Formula; Symmetry; System; Functional; Remark; Result; lab value
RuCo6; C2/m; -; PET-OMat-S (machine-learned potential); -; formation energy per atom 0.1 eV atom⁻¹; -
rocksalt tantalum carbide; -; (001) surface, 9.0 Å film; PET-MAD-S 1.6 (machine-learned potential); -; surface energy 1.5 J/m^2; TaC (phase not stated): mean surface energy = 1.29 J/m² (1373 K)
TaNb5Fe7; R3m; -; DFT (PBE); doubtful: it includes the strain energy of another functional's geometry; Ta₆Fe₇–Nb₆Fe₇ mixing energy (R3̄m endmembers as reference) -0.429 meV atom⁻¹; -
W2ReMoS7Se; Pm; -; DFT (LDA); -; electronic DOS in a window of about ±0.4 eV centered on the Fermi energy 0.226 states/eV per atom; -
wurtzite gallium arsenide; -; (101̄0) surface, 10.4 Å film; DFT (PBEsol); -; ionization potential 4.9 eV; GaAs (F-43m): ionisation energy = 5.5 eV (photoemission threshold)
gallium(II) sulfide; -; freestanding sheet; PW91; -; electron affinity 3.8 eV; -
alpha-cadmium diphosphide; -; -; DFT (PBE); -; volume per atom 24 A^3/atom; volume = 23.07 Å³/atom (diffraction)
ordered ScTa₀.₅Nb₀.₅O₄; P2; -; MACE-MPA-0 (machine-learned potential); -; incompressibility 162 GPa; -
N₃Ti₂V; I4/mmm; Co_V, 1 in 5; vdW-DF-C09; doubtful: it includes the strain energy of another functional's geometry; ΔE_sub 3.0 eV; -
ReSTe; F-43m; (001) surface, 10.0 Å film; DFT (LDA); -; E_vac − EF 4.8 eV; -
O₈Sn₃Zn₂; P6₃mc; -; LAK; doubtful: it includes the strain energy of another functional's geometry; formation energy per atom -1.9 eV atom⁻¹; -
ordered Mg₀.₅Zn₀.₅O; P3m1; (112̄0) surface, 9.8 Å film; DFT (PBEsol); -; electron affinity 3.7 eV; -
rutile tin dioxide; P4₂/mnm; Si_Sn, 1 in 8; DFT (PBE); -; "a-axis length 4.760 angstrom; unit-cell parameter c 3.164 angstrom; average distance from the impurity site to the 6 nearest atoms 1.869 angstrom; relative variation of the volume per atom -4.719 %"; -
CGeSi; P3m1; (112̄0) surface, 6.6 Å film; DFT (PBE); -; calculated Eg 0.0 eV; -
ordered GaAs₀.₅Sb₀.₅; P3m1; (112̄0) surface, 8.3 Å film; DFT (r2SCAN); -; ionization potential 5.2 eV; -
ordered BaHf₀.₅Zr₀.₅O₃; P4/mmm; Sc_Hf, 1 in 4; r2SCAN+rVV10; doubtful: it includes the strain energy of another functional's geometry; ΔE_sub 3.0 eV; -
N₃Nb₂Ta; P6̄2m; neutral Va_N, 36-atom cell; DFT (PBEsol); -; electronic DOS in a window of about ±0.4 eV centered on the Fermi energy 0.204 states/eV per atom; -
AlInO₃; R3c; -; DFT (PBEsol); -; "wavenumber of the lowest-lying optical phonon at the Brillouin zone centre (negative if imaginary) 145.8 cm⁻¹; average high-frequency dielectric constant 4.191"; -
MoS₂Se₂Ta; R3m; P_Se (next to 3 Mo), 1 in 8; MACE-MPA-0 (machine-learned potential); doubtful: it includes the strain energy of another functional's geometry; ΔE_sub 1.1 eV; -
diamond-cubic germanium; Fd3̄m; (311) surface, 5.2 Å film, hydrogen-capped; DFT (PBEsol); -; surface energy γ relative to the bulk crystal and gas-phase H₂ 0.504 J/m^2; -
MoN₂Ti₃; Imm2; -; DFT (r2SCAN); -; electronic DOS in a window of about ±0.2 eV centered on the Fermi energy 0.667 states/eV per atom; -
ordered CdS₀.₅Se₀.₅; Pmn2₁; -; Stillinger-Weber (force field); -; volume per atom 26 A^3/atom; -
CsRb; P4/mmm; neutral Cs-on-Rb antisite, 32-atom cell, Cs-rich; DFT (PBE); -; formation enthalpy 0.0 eV; -
BCoNi; Ima2; (010) surface, 7.4 Å film; DFT (r2SCAN); doubtful; E_vac − EF 4.0 eV; -